Computed values

At the derived from strained cells' stresses (r2SCAN+rVV10) level, CdGeLi2Te4 in I-42m shows a vL of 3.1 km/s.
At the r2SCAN meta-GGA level, GeO4Ti in P21212 (remark: without LO-TO splitting) shows a highest optical phonon frequency at Γ of 800 cm⁻¹.
According to Boltzmann equation in r2SCAN, AlCuS4Zn2 in Pmn21 (temperature: 300) has an avg. lattice thermal conductivity (LTC) at 300 K with the r2SCAN meta-GGA of 10.7 W/m·K.
At the HSE06 hybrid DFT level, CaNbO6V in P1 shows a calculated band gap Eg of 4.14 eV.
At the r2SCAN meta-GGA level, NaCu2NbS4 in Ama2 shows a magnetization M of 0.00 μB/atom.
According to PBEsol, at 300 K with vibrations, CsCl-type HgHo has a mean atomic volume at T = 300 K from the PBEsol functional with lattice vibrations of 24.38 Å³ per atom. Measurements on HgHo (Pm-3m) find a volume of 24.51 Å³/atom (diffraction).
According to time-dependent LDA, BaBe2S3 in Cmcm has a main peak position of the TDDFT energy-loss function of 22.7 eV.
At the r2SCAN+rVV10 level, Ba6N3H2I in P-3m1 shows a magnetization M of 0.00 μB/atom.